* TiCo3 (R-3m, #166): PBEsol volume 11.2 Å³ per atom; vs measured: TiCo3 (Pm-3m): volume = 11.38 Å³/atom (diffraction)
* Ta2AuAl (P4mm, #99): EAM (force field) (remark: doubtful: it relaxed to a cell whose proportions differ from the given one's by over 8%) lowest optical phonon at the zone centre (negative if imaginary) 43.44 cm⁻¹
* Ti4AuSiN2 (P-6m2, #187), substitutional As on the Si site, 1 of 4 replaced: r²SCAN density of states within about 0.4 eV of the Fermi level 0.520 states/eV per atom
* Nb2MoCN2 (P3m1), neutral Mo vacancy, 24-atom cell: optB88-vdW density of states within about 0.4 eV of the Fermi level 0.398 states/eV per atom